Calculations on Lu2Co3NiSi4 [C222] with PBEsol yield an atomic volume of 13.8 Å³/atom.
Calculations on UGeSe [I4/mmm, tetragonal] with PBEsol yield an atomic volume of 20.4 Å³/atom. As measured, it has a volume of 21.87 Å³/atom (diffraction).
With PBEsol, we obtain for Pb4CdS4Te [I4/m] an atomic volume of 26.1 Å³/atom.
Calculations on ZnWO4 (zinc tungstate) [P2/c, monoclinic] (ε_biax = -2% in the (010) plane) with PBEsol yield an atomic volume of 10.8 Å³/atom. Experimentally, unstrained ZnWO4 (P2/c) has a volume of 11.07 Å³/atom (293 K, diffraction).
Calculations on C6H3F3 [C2/c, monoclinic] with rVV10 yield an atomic volume of 10.7 Å³/atom. When it is measured, the volume is 11.65 Å³/atom (233 K, diffraction).
With PBEsol, we obtain for the Ti-Co compound TiCo7 [P-6m2, hexagonal] (remark: doubtful) an atomic volume of 10.8 Å³/atom.
Calculations on Pt3TeSe3S2 [Cm, monoclinic] (ε_biax = -3% in the (010) plane) with PBEsol yield an atomic volume of 19.5 Å³/atom.
With r2SCAN, we obtain for Si3Ge4 [C2/m, monoclinic] (external pressure of 2 GPa) an atomic volume of 21.0 Å³/atom.
Calculations on TaWCo3Cu [R3m] with PBEsol yield an atomic volume of 12.1 Å³/atom.
With PET-MAD-S 1.6 (machine-learned potential), we obtain for CdZnSeTe [R3m] an atomic volume of 28.7 Å³/atom.
Calculations on ordered Sr0.5Ca0.5F2 [P4/mmm, tetragonal] (ε_biax = -1% in the (001) plane) with PBEsol yield an atomic volume of 14.4 Å³/atom.
With PBEsol, we obtain for L12 TaCo3 [Pm-3m, cubic] (+1.5% [111] uniaxial strain) an atomic volume of 11.6 Å³/atom. Experiment gives unstrained TaCo3 (Pm-3m) a volume of 12.36 Å³/atom (diffraction).
Calculations on the platinum tin selenide PtSnSe3 [P-1, triclinic] (ordered variant in C2/m) with rev-vdW-DF2 yield an atomic volume of 26.8 Å³/atom.
Calculations on the Co-Pd compound Co3Pd5 [P4/mmm, tetragonal] with LDA yield an atomic volume of 12.8 Å³/atom.
Calculations on the strontium calcium tungsten oxide SrCaWO5 [P1, triclinic] with HSE06 yield an atomic volume of 16.3 Å³/atom.
Calculations on LiMoPO [Pmma, orthorhombic] (ε_biax = +1.2% in the (100) plane) with PBEsol yield an atomic volume of 14.3 Å³/atom.
Calculations on TeSe2 [P-3m1] with rev-vdW-DF2 yield an atomic volume of 26.9 Å³/atom.
Calculations on the Ru-Co compound RuCo [Pmma, orthorhombic] with PBEsol yield an atomic volume of 11.7 Å³/atom.
With PBEsol, we obtain for BaPbSnBiO6 [F-43m, cubic] an atomic volume of 15.1 Å³/atom.
With r2SCAN, we obtain for the cadmium titanium tin oxide Cd2Ti2SnO8 [C2/m, monoclinic] an atomic volume of 12.6 Å³/atom.
With PBEsol, we obtain for BaCrO4 (barium chromate) [I41/a, tetragonal] (external pressure of 2.5 GPa) an atomic volume of 14.8 Å³/atom. Experimentally, BaCrO4 (Pnma) at ambient pressure has a volume of 15.38 Å³/atom (diffraction).
With r2SCAN+SOC, we obtain for Ti2Rh [I4/mmm] an atomic volume of 15.2 Å³/atom.
With r2SCAN, we obtain for the copper mercury tin sulfide Cu2HgSnS4 [Aem2, orthorhombic] an atomic volume of 21.6 Å³/atom.
Calculations on Cs4Tl4Te4SeS [P-1, triclinic] (ε_biax = -1.5% in the (001) plane) with PET-OMat-S+D3(BJ) (machine-learned potential) yield an atomic volume of 41.8 Å³/atom.